Calculated properties

## VWB<sub>4</sub> (#51)
rVV10+SOC results
density of states N(E) averaged over approximately E<sub>F</sub> ± 0.4 eV: 0.462 states/eV per atom

## Cu3AuTe2 (I4132)
DFT (PBEsol) results
atomic volume: 18.5 Å³ per atom

## Sn<sub>2</sub>BiNbO<sub>6</sub> (#146)
GW (G₀W₀@r2SCAN) results
theoretical bandgap: 3.02 eV

## Pd6TeSe7 (Cm)
OFR2 results
theoretical bandgap: 0.00 eV

## K<sub>2</sub>CaI<sub>4</sub> (#139)
DFT-LDA results
atomic volume: 42.9 Å³ per atom

## Nb2S5 (Pnma)
MACE-MPA-0 (machine-learned potential) results
atomic volume: 24.4 Å³ per atom

## CuGeSe<sub>2</sub> (#166)
r2SCAN meta-GGA results
theoretical bandgap: 0.00 eV

## Sr4Sn3O10 (I4/mmm)
r2SCAN meta-GGA results
formation energy per atom: -2.56 eV/atom

## L10 AuCu, +1.6% uniaxial strain along [110], other dimensions held
vdW-DF3-opt2 results
density of states N(E) averaged over approximately E<sub>F</sub> ± 0.2 eV: 0.306 states/eV per atom
E<sub>strain</sub>: 1.501 meV/atom
uniaxial normal stress (compression negative): 3.012 GPa

## Sr<sub>2</sub>ZrTaO<sub>6</sub> (#225)
AM05 results
density of states N(E) averaged over approximately E<sub>F</sub> ± 0.2 eV: 0.192 states/eV per atom

## Ti<sub>3</sub>MoCo<sub>2</sub>Si<sub>3</sub> (#38), +2% biaxial strain in the (001) plane
r2SCAN meta-GGA results
density of states N(E) averaged over approximately E<sub>F</sub> ± 0.2 eV: 0.583 states/eV per atom
E<sub>strain</sub>: 11.46 meV/atom
mean in-plane stress (negative in compression): 6.536 GPa

## GaB3N4 (Imm2), at 8 GPa
HSE06@PBE results
theoretical direct band gap: 3.408 eV

## Pd<sub>4</sub>In<sub>3</sub> (#148)
DFT (PBEsol) results
atomic volume: 16.8 Å³ per atom

## WNb<sub>2</sub>S<sub>6</sub> (#187), at 0.5 GPa
r2SCAN+D3(BJ) results
density of states N(E) averaged over approximately E<sub>F</sub> ± 0.2 eV: 0.573 states/eV per atom

## MgCu2SiSe4 (Pmn21), +0.5% uniaxial strain along [010]
HSE06 hybrid DFT results
atomic volume: 22.3 Å³ per atom
measured: unstrained MgCu2SiSe4 (Pmn21): volume = 21.98 Å³/atom (293 K, diffraction)

## SnPt<sub>4</sub>Se<sub>10</sub> (#12), at 3 GPa
r2SCAN+D3(BJ) results
density of states N(E) averaged over approximately E<sub>F</sub> ± 0.4 eV: 0.176 states/eV per atom

## Ruddlesden-Popper Ba<sub>2</sub>ZrO<sub>4</sub>, +2% uniaxial strain along [001]
DFT-LDA results
atomic volume: 16.3 Å³ per atom
measured: unstrained Ba2ZrO4 (I4/mmm): volume = 17.16 Å³/atom (diffraction)

## C<sub>12</sub>H<sub>4</sub>F<sub>4</sub>Cl<sub>2</sub>Se<sub>2</sub> (#2)
HSE06+D3 results
theoretical direct band gap: 2.667 eV

## C<sub>18</sub>H<sub>12</sub>Br<sub>4</sub> (#2)
HSE06+D3 results
atomic volume: 13.1 Å³ per atom

## Mn<sub>4</sub>Pt<sub>5</sub> (#139)
PET-OMat-S (machine-learned potential) results
bulk modulus B<sub>0</sub>: 144 GPa

## GaSc<sub>2</sub>N<sub>3</sub> (#38)
optB88-vdW results
theoretical bandgap: 1.08 eV

## Mg2PSb3 (Cmc21)
PET-MAD-S 1.6 (machine-learned potential) results
lowest optical phonon frequency at Γ (imaginary shown as negative): 25.65 cm^-1

## Cs<sub>2</sub>ZnSi (#63), -2% biaxial strain in the (001) plane
DFT (PBEsol) results
remark: doubtful
electron band mass: 0.57 m0

## ScVTa<sub>2</sub>O<sub>8</sub> (#3), +3% biaxial strain in the (001) plane, other dimensions held
DFT (PBEsol) results
density of states N(E) averaged over approximately E<sub>F</sub> ± 0.4 eV: 0.307 states/eV per atom
spin polarization near E<sub>F</sub>: 99.99 %
largest local spin magnetic moment μ<sub>spin</sub>: 1.787 μ_B
E<sub>strain</sub>: 26.17 meV/atom
mean in-plane stress (negative in compression): 12.14 GPa